hP12-WB2 by B3LYP => mean atomic volume 9.3 Å^3/atom; vs measured: volume 8.91 Å³/atom (diffraction)